Relaxed structures from a DFT study of Sr on Sn's site in SnO2 (P42/mnm)

They can include metastable forms and reference structures, such as a clean host or a free molecule. Learned potentials proposed many of the starting structures, and made any amorphous part.

A periodic cell (O48Sn23Sr, charge +2, atomic moments summing to 1.7 μB), relaxed in r2SCAN with forces of up to 0.21 eV/Å left:
72
Lattice="9.5187 0 0 0 9.5187 0 0 0 9.6027" pbc="T T T"
Sn 4.761 0.089 0.028
O 1.483 1.635 0.018
O 3.353 3.338 0.006
Sn 4.882 4.629 0.024
Sn 0.012 4.818 0.006
O 6.155 6.175 0.006
O 3.168 8.242 0.071
O 8.641 0.92 1.548
O 3.831 0.989 1.627
Sn 7.2 2.388 1.589
Sn 2.389 2.462 1.617
O 0.97 3.953 1.614
O 3.871 5.644 1.573
O 8.599 5.727 1.617
Sn 7.08 7.135 1.599
O 5.622 8.596 1.595
O 5.723 3.807 1.673
Sn 2.451 7.052 1.672
O 0.947 8.341 1.929
Sn 4.766 0.046 3.201
Sn 9.494 0.026 3.172
O 1.409 1.519 3.188
O 6.244 1.452 3.171
O 3.279 3.338 3.246
O 8.105 3.308 3.205
Sn 4.726 4.774 3.225
Sn 9.51 4.792 3.222
O 6.173 6.222 3.213
O 3.399 8.038 3.208
O 7.989 8.114 3.192
O 1.541 6.155 3.311
O 8.562 0.966 4.721
O 3.791 0.926 4.802
Sn 2.334 2.387 4.821
Sn 7.108 2.39 4.769
O 5.68 3.833 4.773
O 8.575 5.739 4.805
Sn 7.08 7.167 4.792
Sn 2.44 7.264 4.799
O 0.934 8.645 4.766
O 5.644 8.623 4.81
O 0.935 3.928 4.881
O 3.784 5.688 4.878
Sn 9.421 0.027 6.267
Sn 4.754 0.058 6.41
O 1.444 1.41 6.441
O 6.227 1.452 6.389
O 3.307 3.291 6.395
O 8.04 3.282 6.372
Sn 4.812 4.683 6.391
Sn 9.379 4.77 6.421
O 6.191 6.197 6.391
O 3.365 8.04 6.44
O 7.949 8.116 6.386
O 1.238 6.556 6.519
O 0.875 7.782 7.333
O 8.639 0.886 7.883
O 3.805 0.956 8.012
Sn 7.211 2.326 7.998
Sn 2.37 2.459 8.009
O 5.746 3.771 7.979
O 0.966 3.98 7.961
O 3.903 5.55 8.013
O 8.521 5.692 8.022
Sn 7.048 7.144 8.005
O 5.543 8.552 8.03
Sn 2.726 7.085 8.109
Sr 0.418 9.105 9.416
O 6.247 1.477 9.601
O 8.108 3.317 9.588
O 1.485 6.314 9.588
O 7.902 8.026 9.598

A periodic cell (O48Sn23Sr, charge +1, atomic moments summing to 0.8 μB), relaxed in r2SCAN with forces of up to 0.26 eV/Å left:
72
Lattice="9.5187 0 0 0 9.5187 0 0 0 9.6027" pbc="T T T"
Sn 4.766 0.08 0.028
O 1.465 1.661 0.012
O 3.373 3.316 0.013
Sn 4.873 4.634 0.031
Sn 0.014 4.813 0.009
O 6.126 6.194 0.001
O 3.225 8.197 0.064
O 8.595 0.9 1.571
O 3.82 0.966 1.629
Sn 2.38 2.44 1.618
Sn 7.198 2.39 1.592
O 0.98 3.956 1.613
O 3.843 5.643 1.574
O 8.587 5.707 1.616
Sn 7.078 7.129 1.601
O 5.653 8.617 1.597
O 5.736 3.828 1.674
Sn 2.427 7.079 1.688
O 1.095 8.521 1.889
Sn 4.766 0.037 3.203
Sn 9.508 0.006 3.157
O 6.212 1.477 3.172
O 1.377 1.558 3.208
O 3.29 3.32 3.243
O 8.115 3.309 3.206
Sn 0.009 4.797 3.227
Sn 4.712 4.781 3.224
O 6.154 6.234 3.212
O 3.455 7.989 3.229
O 8.026 8.071 3.188
O 1.512 6.181 3.305
O 8.536 0.941 4.705
O 3.768 0.9 4.801
Sn 2.335 2.386 4.827
Sn 7.105 2.39 4.763
O 5.692 3.85 4.77
O 8.556 5.714 4.808
Sn 2.433 7.248 4.793
Sn 7.084 7.164 4.788
O 5.676 8.647 4.814
O 0.948 8.658 4.773
O 0.953 3.941 4.894
O 3.766 5.663 4.887
Sn 9.407 0.037 6.262
Sn 4.75 0.053 6.407
O 1.432 1.42 6.443
O 6.19 1.482 6.38
O 3.33 3.265 6.402
O 8.047 3.271 6.367
Sn 4.811 4.684 6.391
Sn 9.378 4.766 6.42
O 6.176 6.208 6.393
O 3.379 8.013 6.441
O 7.972 8.084 6.38
O 1.223 6.562 6.518
O 0.878 7.793 7.339
O 8.597 0.874 7.865
O 3.788 0.928 8.015
Sn 7.205 2.321 7.993
Sn 2.373 2.451 8.014
O 5.759 3.789 7.982
O 0.982 3.995 7.96
O 3.873 5.527 8.011
O 8.511 5.67 8.022
Sn 7.054 7.142 8
O 5.585 8.582 8.023
Sn 2.711 7.075 8.112
Sr 0.396 9.137 9.412
O 6.223 1.498 9.6
O 8.115 3.307 9.585
O 1.462 6.331 9.598
O 7.926 7.984 9.599

A periodic cell (O48Sn23Sr), relaxed in r2SCAN with forces of up to 0.18 eV/Å left:
72
Lattice="9.5187 0 0 0 9.5187 0 0 0 9.6027" pbc="T T T"
Sn 4.773 0.08 0.025
O 3.389 3.313 0.015
Sn 4.883 4.628 0.037
Sn 0.01 4.807 0.006
O 6.128 6.183 0.004
O 3.226 8.2 0.064
O 8.591 0.903 1.594
O 3.817 0.956 1.629
Sn 7.24 2.348 1.596
Sn 2.367 2.427 1.611
O 0.984 3.961 1.614
O 3.84 5.645 1.575
O 8.597 5.706 1.618
Sn 7.098 7.143 1.593
O 5.648 8.614 1.599
O 5.755 3.811 1.675
Sn 2.418 7.083 1.689
O 1.089 8.511 1.894
Sn 9.483 0.029 3.131
Sn 4.769 0.037 3.205
O 6.191 1.49 3.186
O 1.39 1.56 3.218
O 3.296 3.317 3.237
O 8.104 3.326 3.221
Sn 0.008 4.793 3.228
Sn 4.719 4.776 3.215
O 6.157 6.23 3.205
O 3.458 7.986 3.232
O 8.025 8.056 3.201
O 1.519 6.17 3.312
O 8.53 0.948 4.709
O 3.769 0.894 4.805
Sn 2.339 2.381 4.824
Sn 7.102 2.393 4.765
O 5.688 3.855 4.774
O 8.563 5.711 4.813
Sn 7.089 7.16 4.785
Sn 2.426 7.255 4.793
O 5.673 8.639 4.816
O 0.94 8.665 4.761
O 0.959 3.941 4.896
O 3.767 5.666 4.885
Sn 9.403 0.042 6.256
Sn 4.756 0.049 6.406
O 1.437 1.42 6.439
O 6.182 1.489 6.38
O 3.333 3.264 6.4
O 8.04 3.277 6.367
Sn 4.808 4.689 6.394
Sn 9.38 4.759 6.421
O 6.179 6.207 6.393
O 3.375 8.014 6.441
O 7.973 8.081 6.376
O 1.22 6.571 6.523
O 0.875 7.804 7.348
O 8.588 0.88 7.845
O 3.797 0.923 8.008
Sn 7.206 2.319 7.995
Sn 2.381 2.445 8.016
O 5.757 3.791 7.977
O 0.994 3.999 7.955
O 3.872 5.532 8.014
O 8.515 5.662 8.014
Sn 7.065 7.139 8.004
O 5.577 8.569 8.018
Sn 2.706 7.079 8.116
Sr 0.346 9.184 9.443
O 6.214 1.505 9.595
O 1.469 1.675 9.598
O 8.108 3.316 9.578
O 1.464 6.322 9.596
O 7.918 7.976 9.585

A periodic cell (O96Sn47Sr), relaxed in r2SCAN:
144
Lattice="-9.5187 -9.5187 0 9.5187 -9.5187 0 0 -9.5187 9.6027" pbc="T T T"
O 1.518 -17.432 0.001
Sn -4.642 -14.402 0.027
O 6.14 -12.856 0.005
Sn -4.749 -9.451 0.02
O -6.167 -6.179 0.006
O -6.281 -10.852 0.062
Sn -2.279 -16.731 1.599
Sn 2.368 -16.621 1.606
O -3.77 -15.256 1.645
O 0.947 -15.125 1.623
O -5.644 -13.4 1.563
O -0.934 -13.338 1.594
O 3.796 -13.334 1.605
Sn -2.394 -11.895 1.587
Sn 2.362 -11.886 1.571
Sn 7.108 -11.899 1.593
O -3.844 -10.432 1.586
O 0.913 -10.43 1.551
O 5.654 -10.436 1.598
O -5.685 -8.568 1.626
O -0.949 -8.571 1.551
O 3.825 -8.579 1.587
Sn -2.386 -7.091 1.591
Sn 2.379 -7.129 1.592
O -3.844 -5.658 1.616
O 0.949 -5.649 1.576
O -0.909 -3.824 1.613
O -0.905 -18.15 1.656
Sn -7.092 -11.959 1.703
O -8.444 -10.551 1.919
Sn -0.025 -9.51 3.116
O -1.483 -20.502 3.207
Sn -0.007 -19.027 3.204
O -3.318 -17.565 3.204
O 1.419 -17.496 3.233
O -6.216 -15.754 3.212
O -1.426 -15.72 3.231
O 3.29 -15.694 3.212
Sn -4.756 -14.306 3.212
Sn -0.005 -14.241 3.209
Sn 4.717 -14.238 3.192
O -3.321 -12.828 3.186
O 1.44 -12.759 3.22
O 6.173 -12.807 3.207
O -1.472 -10.972 3.183
O 3.313 -10.936 3.156
Sn -4.764 -9.504 3.204
Sn 4.774 -9.492 3.185
O 1.435 -8.058 3.172
O -3.317 -8.04 3.175
O -1.453 -6.196 3.184
Sn 0.011 -4.767 3.206
O -7.979 -12.942 3.271
O -6.084 -11.068 3.26
Sn 2.423 -11.791 4.749
O 0.923 -10.394 4.721
O -0.963 -8.563 4.674
Sn -2.379 -21.406 4.791
Sn 2.384 -21.41 4.825
O 0.934 -19.948 4.833
O -0.942 -18.118 4.823
O 3.803 -18.098 4.791
Sn -2.388 -16.673 4.785
Sn 2.364 -16.62 4.806
Sn 7.115 -16.632 4.771
O -3.831 -15.216 4.812
O 5.678 -15.175 4.755
O -5.681 -13.374 4.812
O 8.59 -13.351 4.794
O -0.952 -13.328 4.806
Sn -2.435 -11.891 4.783
O -3.836 -10.405 4.801
O 5.666 -10.443 4.801
O 3.805 -8.632 4.803
Sn 2.352 -7.175 4.804
O 0.897 -5.732 4.814
O 0.986 -15.044 4.874
O 3.764 -13.348 4.857
Sn -0.118 -9.478 6.246
Sn -0.013 -23.788 6.394
O 1.442 -22.334 6.404
O -1.479 -20.481 6.408
O 3.302 -20.48 6.408
Sn -4.736 -19.021 6.404
Sn -0.003 -19.03 6.397
Sn 4.733 -19.003 6.391
O -3.307 -17.58 6.407
O 6.186 -17.552 6.361
O 1.417 -17.52 6.407
O -6.227 -15.764 6.39
O -1.473 -15.762 6.393
O 3.333 -15.732 6.4
O 8.048 -15.72 6.365
Sn -4.782 -14.293 6.401
Sn -0.125 -14.287 6.416
Sn 4.827 -14.332 6.384
O -3.328 -12.838 6.389
O 6.203 -12.818 6.394
O -1.527 -10.969 6.359
O 3.376 -11.032 6.42
O 1.476 -8.164 6.424
O 1.229 -12.473 6.501
O 0.884 -11.243 7.328
O 8.606 -18.16 7.837
O 0.926 -24.691 7.977
O -0.939 -22.872 8.001
O 3.809 -22.877 7.984
Sn -2.38 -21.418 8
Sn 2.375 -21.41 7.996
O -3.891 -19.999 8.029
O 0.92 -19.945 7.993
O 5.635 -19.945 7.975
O -5.696 -18.127 7.995
O -0.947 -18.099 7.986
O 3.815 -18.091 8
Sn 7.208 -16.728 7.978
Sn -7.135 -16.619 8.015
Sn -2.391 -16.64 8.004
Sn 2.376 -16.63 7.997
O -3.843 -15.206 7.986
O 5.75 -15.245 7.984
O 0.982 -15.08 7.971
O 3.901 -13.48 8.017
O -0.989 -13.371 8.002
Sn -2.466 -11.903 8
Sn 2.702 -11.956 8.107
Sr 0.319 -9.856 9.479
O -1.437 -25.265 9.584
Sn -0.002 -23.805 9.598
Sn 4.741 -23.789 9.601
O -3.315 -22.355 9.595
O 1.434 -22.327 9.587
O 7.922 -20.596 9.579
O -1.475 -20.476 9.591
O 3.294 -20.475 9.59
Sn -0.015 -19.015 9.567
Sn 4.763 -19.02 9.594
O 6.222 -17.573 9.586
O -3.304 -17.546 9.6
O 1.424 -17.535 9.584
O -1.437 -15.71 9.586
O 3.325 -15.738 9.599
Sn 0.006 -14.225 9.601
O 1.482 -12.732 9.592

A periodic cell (O48Sn23Sr, charge +2, atomic moments summing to 1.7 μB), relaxed in r2SCAN with forces of up to 0.29 eV/Å left:
72
Lattice="9.5187 0 0 0 9.5187 0 0 0 9.6027" pbc="T T T"
Sn 4.764 0.075 0.028
O 6.241 1.483 0.009
O 1.44 1.659 0.033
O 3.371 3.31 0.014
Sn 4.852 4.652 0.02
Sn 0.019 4.807 0.008
O 3.218 8.197 0.063
O 8.6 0.925 1.57
O 3.823 0.968 1.629
Sn 2.389 2.446 1.621
Sn 7.147 2.452 1.588
O 0.981 3.953 1.616
O 3.843 5.648 1.576
O 8.59 5.713 1.612
Sn 7.08 7.124 1.592
O 5.657 8.615 1.597
O 5.708 3.851 1.67
Sn 2.43 7.069 1.685
O 1.07 8.498 1.892
Sn 4.766 0.039 3.203
O 1.374 1.546 3.197
O 6.234 1.467 3.159
O 3.291 3.319 3.247
O 8.114 3.305 3.195
Sn 0.009 4.798 3.224
Sn 4.705 4.79 3.23
O 6.165 6.231 3.208
O 3.435 8.01 3.221
O 8.021 8.098 3.174
Sn 0.016 9.504 3.196
O 1.514 6.181 3.307
O 8.547 0.941 4.702
O 3.773 0.91 4.802
Sn 2.333 2.389 4.827
Sn 7.11 2.388 4.766
O 5.691 3.842 4.767
O 8.559 5.721 4.806
Sn 2.441 7.243 4.795
Sn 7.083 7.166 4.784
O 0.955 8.647 4.792
O 5.669 8.64 4.811
O 0.939 3.927 4.888
O 3.774 5.669 4.89
Sn 9.413 0.035 6.267
Sn 4.75 0.05 6.41
O 6.2 1.468 6.38
O 3.317 3.269 6.407
O 8.045 3.266 6.371
Sn 4.811 4.681 6.392
Sn 9.378 4.758 6.419
O 6.18 6.209 6.393
O 3.375 8.02 6.442
O 7.968 8.098 6.38
O 1.428 1.417 6.451
O 1.23 6.55 6.51
O 0.882 7.777 7.325
O 8.603 0.876 7.869
O 3.786 0.93 8.018
Sn 7.195 2.325 7.992
Sn 2.368 2.447 8.027
O 5.752 3.784 7.988
O 0.977 3.982 7.961
O 3.877 5.53 8.004
O 8.52 5.678 8.022
Sn 7.059 7.139 8.004
O 5.589 8.578 8.026
Sn 2.709 7.071 8.106
Sr 0.437 9.109 9.387
O 8.118 3.297 9.589
O 6.14 6.187 9.601
O 1.464 6.33 9.595
O 7.925 8.024 9.601

A periodic cell (O48Sn23Sr, charge -1, atomic moments summing to 0.8 μB), relaxed in r2SCAN with forces of up to 0.13 eV/Å left:
72
Lattice="9.5187 0 0 0 9.5187 0 0 0 9.6027" pbc="T T T"
O 1.442 6.244 -0.001
Sr 0.105 9.421 -0.001
O 3.841 0.94 1.607
Sn 2.41 2.43 1.605
Sn 7.133 2.385 1.614
O 5.689 3.828 1.619
O 0.936 3.874 1.606
O 3.856 5.668 1.601
O 8.584 5.682 1.606
Sn 2.419 7.099 1.628
Sn 7.093 7.112 1.603
O 5.643 8.582 1.605
O 8.528 0.991 1.798
O 1.03 8.477 1.902
Sn 4.753 0.007 3.205
Sn 9.511 0.007 3.229
O 1.462 1.48 3.194
O 6.151 1.5 3.222
O 3.311 3.314 3.22
O 8.018 3.372 3.22
Sn 4.764 4.755 3.211
Sn 9.514 4.767 3.205
O 1.528 6.119 3.234
O 6.209 6.204 3.215
O 3.395 7.998 3.231
O 8.033 8.06 3.196
O 3.795 0.903 4.8
O 8.582 0.942 4.798
Sn 2.36 2.376 4.8
Sn 7.134 2.389 4.798
O 0.883 3.799 4.799
O 5.682 3.837 4.8
O 3.851 5.681 4.798
O 8.621 5.729 4.801
Sn 2.383 7.139 4.8
Sn 7.136 7.154 4.798
O 0.929 8.589 4.8
O 5.71 8.629 4.798
Sn 4.754 0.006 6.394
Sn 9.509 0.008 6.371
O 1.465 1.476 6.408
O 6.153 1.498 6.376
O 3.31 3.315 6.38
O 8.021 3.37 6.377
Sn 4.761 4.758 6.388
Sn 9.517 4.767 6.394
O 1.536 6.112 6.365
O 6.207 6.205 6.382
O 3.389 8.003 6.37
O 8.028 8.064 6.4
O 1.009 8.459 7.699
O 8.527 0.992 7.801
O 3.843 0.94 7.991
Sn 2.411 2.429 7.995
Sn 7.136 2.386 7.983
O 5.689 3.828 7.977
O 0.936 3.872 7.994
O 3.856 5.669 8
O 8.585 5.681 7.99
Sn 2.418 7.099 7.971
Sn 7.095 7.111 7.994
O 5.641 8.579 7.995
Sn 4.75 0.007 9.601
O 6.212 1.46 9.599
O 1.566 1.634 9.601
O 8.06 3.309 9.601
O 3.366 3.353 9.601
Sn 4.788 4.735 9.601
Sn 9.514 4.77 9.6
O 6.174 6.153 9.6
O 7.885 7.963 9.6
O 3.263 8.088 9.6

A periodic cell (O48Sn23Sr), relaxed in HSE06 with forces of up to 0.36 eV/Å left:
72
Lattice="9.5187 0 0 0 9.5187 0 0 0 9.6027" pbc="T T T"
Sn 4.778 0.08 0.021
O 3.389 3.327 0.011
Sn 4.87 4.64 0.036
Sn 0.006 4.797 0.008
O 6.128 6.173 0.005
O 3.236 8.184 0.056
O 8.581 0.924 1.639
O 3.83 0.955 1.623
Sn 2.381 2.432 1.607
Sn 7.229 2.36 1.606
O 0.97 3.948 1.616
O 3.838 5.653 1.589
O 8.601 5.696 1.618
Sn 7.094 7.134 1.593
O 5.647 8.616 1.596
O 5.74 3.818 1.667
Sn 2.407 7.087 1.688
O 1.07 8.499 1.881
Sn 9.494 0.021 3.132
Sn 4.771 0.036 3.201
O 1.418 1.548 3.211
O 6.188 1.496 3.194
O 3.296 3.32 3.235
O 8.09 3.334 3.228
Sn 0.008 4.789 3.231
Sn 4.723 4.777 3.216
O 6.164 6.228 3.209
O 3.433 8.002 3.233
O 8.022 8.048 3.199
O 1.519 6.177 3.317
O 8.541 0.945 4.706
O 3.785 0.895 4.805
Sn 2.345 2.378 4.819
Sn 7.105 2.389 4.766
O 5.682 3.855 4.778
O 8.572 5.705 4.82
Sn 7.093 7.159 4.786
Sn 2.428 7.258 4.795
O 5.668 8.635 4.813
O 0.936 8.665 4.769
O 0.945 3.928 4.894
O 3.776 5.673 4.88
Sn 9.402 0.046 6.248
Sn 4.761 0.047 6.405
O 1.446 1.425 6.434
O 6.184 1.489 6.376
O 3.324 3.275 6.396
O 8.027 3.282 6.369
Sn 4.807 4.697 6.391
Sn 9.379 4.743 6.423
O 6.186 6.207 6.393
O 3.372 8.012 6.444
O 7.977 8.073 6.376
O 1.225 6.584 6.533
O 0.894 7.795 7.344
O 8.584 0.89 7.813
O 3.813 0.927 8.005
Sn 7.197 2.32 7.991
Sn 2.394 2.449 8.014
O 5.743 3.796 7.978
O 0.979 3.986 7.958
O 3.877 5.553 8.007
O 8.524 5.655 8.012
Sn 7.059 7.127 8.005
O 5.59 8.58 8.014
Sn 2.702 7.08 8.118
Sr 0.287 9.23 9.464
O 6.229 1.497 9.597
O 1.507 1.672 9.594
O 8.104 3.303 9.579
O 1.48 6.306 9.596
O 7.904 7.95 9.583

A periodic cell (O48Sn23Sr, charge +1, net moment 1 μB), relaxed in HSE06 with forces of up to 0.35 eV/Å left:
72
Lattice="9.5187 0 0 0 9.5187 0 0 0 9.6027" pbc="T T T"
Sn 4.775 0.078 0.023
O 6.248 1.49 0.018
O 1.472 1.651 0.013
O 3.37 3.329 0.009
Sn 4.833 4.671 0.018
Sn 0.014 4.807 0.009
O 6.124 6.184 0
O 3.228 8.19 0.06
O 8.587 0.925 1.595
O 3.836 0.966 1.626
Sn 2.384 2.434 1.604
Sn 7.13 2.473 1.596
O 0.972 3.95 1.617
O 3.827 5.664 1.588
O 8.592 5.695 1.62
Sn 7.088 7.127 1.585
O 5.65 8.619 1.599
O 5.689 3.865 1.668
Sn 2.41 7.088 1.693
O 1.06 8.51 1.856
Sn 4.77 0.035 3.201
O 1.379 1.541 3.196
O 6.228 1.48 3.16
O 3.279 3.321 3.237
O 8.102 3.307 3.197
Sn 0.014 4.793 3.228
Sn 4.693 4.802 3.229
O 6.163 6.24 3.209
O 3.424 8.01 3.235
O 8.022 8.087 3.182
Sn 0.045 9.469 3.2
O 1.513 6.192 3.32
O 8.557 0.932 4.69
O 3.785 0.906 4.798
Sn 2.337 2.38 4.822
Sn 7.115 2.381 4.763
O 5.687 3.845 4.755
O 8.564 5.708 4.808
Sn 2.452 7.237 4.806
Sn 7.088 7.163 4.789
O 0.961 8.648 4.809
O 5.673 8.646 4.811
O 0.935 3.924 4.89
O 3.783 5.661 4.894
Sn 9.39 0.055 6.266
Sn 4.757 0.056 6.408
O 1.439 1.418 6.438
O 6.198 1.482 6.373
O 3.32 3.268 6.402
O 8.034 3.272 6.366
Sn 4.833 4.666 6.393
Sn 9.371 4.752 6.423
O 6.19 6.204 6.397
O 3.385 8.012 6.444
O 7.979 8.079 6.377
O 1.234 6.567 6.525
O 0.898 7.772 7.329
O 8.595 0.88 7.856
O 3.806 0.932 8.014
Sn 7.205 2.313 7.994
Sn 2.373 2.443 8.023
O 5.749 3.784 7.998
O 0.965 3.978 7.961
O 3.877 5.541 7.99
O 8.52 5.663 8.021
Sn 7.062 7.142 8.013
O 5.597 8.593 8.017
Sn 2.715 7.079 8.113
Sr 0.386 9.131 9.387
O 8.113 3.293 9.601
O 1.479 6.32 9.597
O 7.917 7.986 9.6

A periodic cell (O48Sn23Sr), relaxed in DD-RSH-CAM with forces of up to 0.14 eV/Å left:
72
Lattice="9.5187 0 0 0 9.5187 0 0 0 9.6027" pbc="T T T"
Sn 4.786 0.07 0.023
O 3.377 3.346 0.012
Sn 4.853 4.657 0.035
Sn 0.008 4.791 0.01
O 6.133 6.162 0.008
O 1.5 6.283 0.001
O 3.262 8.167 0.062
O 3.851 0.963 1.619
Sn 2.391 2.43 1.609
Sn 7.216 2.372 1.608
O 0.958 3.926 1.619
O 3.842 5.663 1.605
O 8.603 5.686 1.617
Sn 7.096 7.124 1.596
O 5.653 8.612 1.604
O 8.573 0.946 1.672
O 5.725 3.819 1.661
Sn 2.403 7.092 1.691
O 1.048 8.491 1.865
Sn 9.5 0.018 3.134
Sn 4.774 0.036 3.201
O 1.443 1.529 3.21
O 6.183 1.504 3.195
O 3.291 3.324 3.235
O 8.068 3.348 3.229
Sn 0.009 4.786 3.229
Sn 4.725 4.775 3.22
O 6.174 6.221 3.21
O 3.41 8.028 3.233
O 8.023 8.041 3.198
O 1.516 6.181 3.319
O 8.547 0.948 4.702
O 3.802 0.902 4.811
Sn 2.349 2.371 4.816
Sn 7.101 2.39 4.764
O 5.669 3.853 4.782
O 8.58 5.701 4.821
Sn 7.103 7.158 4.785
Sn 2.432 7.257 4.794
O 5.669 8.627 4.808
O 0.927 8.663 4.767
O 0.93 3.911 4.888
O 3.787 5.68 4.877
Sn 9.4 0.046 6.243
Sn 4.77 0.038 6.405
O 1.456 1.423 6.43
O 6.185 1.488 6.37
O 3.309 3.286 6.397
O 8.004 3.292 6.367
Sn 4.804 4.703 6.39
Sn 9.374 4.732 6.422
O 6.196 6.204 6.392
O 3.373 8.015 6.441
O 7.983 8.065 6.376
O 1.231 6.6 6.534
O 0.913 7.793 7.332
O 8.572 0.912 7.782
O 3.837 0.934 8.004
Sn 7.175 2.332 7.985
Sn 2.404 2.443 8.013
O 5.724 3.798 7.98
O 0.962 3.963 7.958
O 3.889 5.574 7.999
O 8.534 5.652 8.011
Sn 7.06 7.116 8.006
O 5.607 8.584 8.013
Sn 2.689 7.088 8.123
Sr 0.214 9.295 9.488
O 6.245 1.484 9.596
O 1.551 1.65 9.594
O 8.1 3.297 9.576
O 7.904 7.924 9.584

A periodic cell (O48Sn23Sr, charge +1, net moment 1 μB), relaxed in DD-RSH-CAM with forces of up to 0.27 eV/Å left:
72
Lattice="9.5187 0 0 0 9.5187 0 0 0 9.6027" pbc="T T T"
Sn 4.78 0.073 0.022
O 6.253 1.489 0.018
O 1.513 1.641 0.01
O 3.364 3.344 0.006
O 8.099 3.293 -0.001
Sn 4.82 4.684 0.017
Sn 0.013 4.802 0.009
O 6.127 6.175 0.002
O 3.244 8.176 0.056
O 8.575 0.944 1.642
O 3.851 0.968 1.623
Sn 2.396 2.436 1.603
Sn 7.108 2.49 1.598
O 0.958 3.932 1.617
O 3.831 5.671 1.603
O 8.597 5.687 1.619
Sn 7.086 7.117 1.59
O 5.655 8.618 1.601
O 5.67 3.871 1.662
Sn 2.408 7.094 1.693
O 1.047 8.501 1.854
Sn 4.772 0.032 3.199
O 1.402 1.526 3.193
O 6.222 1.488 3.163
O 3.275 3.323 3.236
O 8.084 3.318 3.197
Sn 0.015 4.793 3.228
Sn 4.697 4.799 3.236
O 6.171 6.236 3.212
O 3.404 8.027 3.236
O 8.027 8.079 3.183
Sn 0.057 9.458 3.212
O 1.514 6.196 3.319
O 8.562 0.934 4.688
O 3.8 0.91 4.8
Sn 2.342 2.378 4.819
Sn 7.112 2.383 4.76
O 5.676 3.844 4.766
O 8.571 5.703 4.812
Sn 2.453 7.238 4.807
Sn 7.094 7.161 4.787
O 0.956 8.645 4.816
O 5.673 8.642 4.806
O 0.922 3.911 4.883
O 3.79 5.67 4.886
Sn 9.388 0.056 6.263
Sn 4.766 0.048 6.406
O 1.445 1.42 6.431
O 6.2 1.483 6.367
O 3.309 3.277 6.402
O 8.016 3.279 6.363
Sn 4.824 4.677 6.392
Sn 9.37 4.739 6.422
O 6.198 6.202 6.396
O 3.386 8.012 6.444
O 7.984 8.072 6.375
O 1.242 6.577 6.529
O 0.918 7.77 7.324
O 8.586 0.896 7.829
O 3.826 0.936 8.009
Sn 7.191 2.321 7.988
Sn 2.382 2.441 8.02
O 5.734 3.787 7.994
O 0.95 3.962 7.963
O 3.886 5.56 7.989
O 8.529 5.658 8.016
Sn 7.062 7.132 8.011
O 5.606 8.597 8.016
Sn 2.709 7.079 8.114
Sr 0.344 9.159 9.396
O 1.493 6.305 9.601
O 7.908 7.958 9.601

A periodic cell (O48Sn23Sr, net moment 2 μB), relaxed in DD-RSH-CAM with forces of up to 0.21 eV/Å left:
72
Lattice="9.5187 0 0 0 9.5187 0 0 0 9.6027" pbc="T T T"
Sr 9.513 0.009 0.006
O 1.618 1.604 0
O 1.456 6.244 0.013
O 7.918 7.9 0
O 3.276 8.063 0.013
O 3.865 0.935 1.601
Sn 2.423 2.432 1.596
Sn 7.127 2.392 1.639
O 5.697 3.824 1.606
O 0.927 3.861 1.606
O 3.896 5.623 1.628
O 8.583 5.654 1.601
Sn 2.502 7.016 1.601
Sn 7.087 7.096 1.595
O 5.659 8.593 1.606
O 8.508 1.01 1.827
O 1.033 8.487 1.909
Sn 4.762 0.009 3.203
O 1.475 1.446 3.184
O 3.316 3.293 3.215
Sn 4.806 4.713 3.222
Sn 9.511 4.757 3.203
O 1.496 6.171 3.18
O 6.226 6.204 3.215
O 3.349 8.023 3.18
O 8.074 8.044 3.184
Sn 9.417 0.102 3.278
O 6.164 1.505 3.251
O 8.015 3.355 3.251
O 0.933 8.586 4.717
O 3.812 0.897 4.805
Sn 2.369 2.369 4.798
Sn 7.125 2.394 4.832
O 0.898 3.81 4.792
O 5.675 3.846 4.834
O 3.844 5.675 4.762
O 8.622 5.707 4.805
Sn 2.391 7.128 4.768
Sn 7.15 7.15 4.799
O 5.71 8.622 4.792
O 8.586 0.932 4.878
O 1.504 6.165 6.349
O 3.355 8.015 6.349
Sn 0.108 9.412 6.318
O 1.448 1.472 6.41
O 6.169 1.496 6.414
O 3.295 3.313 6.384
O 8.023 3.35 6.414
Sn 0.014 4.758 6.394
Sn 4.713 4.806 6.375
O 6.206 6.225 6.385
O 8.048 8.07 6.411
Sn 4.761 9.506 6.395
O 8.486 1.032 7.681
O 1.008 8.512 7.781
O 3.865 0.927 7.991
Sn 2.429 2.419 8.002
Sn 7.016 2.505 7.991
O 0.935 3.86 7.996
O 5.622 3.897 7.968
O 3.821 5.698 7.992
O 8.592 5.654 7.991
Sn 2.389 7.131 7.959
Sn 7.1 7.091 8.002
O 5.661 8.585 7.996
O 6.249 1.454 9.583
O 8.066 3.269 9.583
O 3.364 3.365 9.599
Sn 0.002 4.758 9.6
Sn 4.76 4.759 9.598
O 6.153 6.157 9.599
Sn 4.762 9.517 9.599
